## MgHgZn2 (Fm-3m)
PET-OMat-S (machine-learned potential) results
second-order elastic constant C11: 21.79 GPa
second-order elastic constant C12: 64.83 GPa
second-order elastic constant C44: 3.47 GPa

## hcp silver (No. 194)
RPBE results
average volume per atom: 18.7 Å3/atom
experiment: volume = 17.81 Å³/atom (diffraction)

## trigonal Ta3NbV2N6 (No. 150), +1.6% biaxial strain parallel to (0001), zero out-of-plane strain
PET-OMat-S (machine-learned potential) results
strain energy: 11.97 meV/atom
direction-averaged in-plane stress σip (positive for tension): 10.43 GPa

## trigonal GaInAsSb (No. 156)
DFT (LDA) results
remark: without LO-TO splitting
highest-frequency Γ mode without LO–TO splitting: 244 cm^-1

## rhombohedral Y2PbTiO6 (No. 155)
DFT-PBEsol results
hole effective mass mh* harmonically averaged over directions: 4.223 m0

## rhombohedral Bi2RuFeO6 (No. 146), biaxially strained by +2% in the (0001) plane
PET-OMat-S (machine-learned potential) results
average volume per atom: 13.4 Å3/atom

## monoclinic HfPtSe4 (No. 10), at 8 GPa
DFT (LDA) results
remark: doubtful
electronic density of states near the Fermi level (within about 0.2 eV): 0.128 states/eV per atom

## SnPb6SeTe6 (R3m)
DFT-PBE results
remark: doubtful: the result may have an error that comes from the set-up or the analysis
mean first-shell distance ⟨R⟩ for the Pb site: 3.236 Å

## trigonal Si2CGe (No. 156), biaxially strained by +1% in the (0001) plane
DFT-PBEsol results
electronic density of states near the Fermi level (within about 0.2 eV): 0.148 states/eV per atom
strain energy: 1.892 meV/atom
direction-averaged in-plane stress σip (positive for tension): 2.169 GPa

## WMoN2 (P3m1), +2.25% uniaxial strain along [0001]
DFT-PBE results
electronic density of states near the Fermi level (within about 0.2 eV): 0.693 states/eV per atom
strain energy: 7.982 meV/atom
uniaxial stress (tension positive): 9.977 GPa

## L10 FeNi (No. 123), -2% uniaxial deformation along [110]
PET-OMat-S (machine-learned potential) results
average volume per atom: 11.1 Å3/atom
experiment: unstrained FeNi (P4/mmm): volume = 11.49 Å³/atom (diffraction)

## monoclinic Pb8SSe4Te3 (No. 6)
r2SCAN+rVV10 results
average volume per atom: 30.9 Å3/atom

## zinc-blende Si0.5Ge0.5
DFT-PBEsol results
cell length a: 5.539 Å
density ρ: 3.937 g/cm³
mean distance to the closest neighbouring atom: 2.398 Å

## monoclinic B6N3AsP2 (No. 8)
MACE-MPA-0 (machine-learned potential) results
average volume per atom: 9.2 Å3/atom

## monoclinic CrMn3O8 (No. 12)
DFT-PBE results
average volume per atom: 9.4 Å3/atom

## WSO6 (P4212)
DFT-PBEsol results
hole effective mass mh* harmonically averaged over directions: 0.720 m0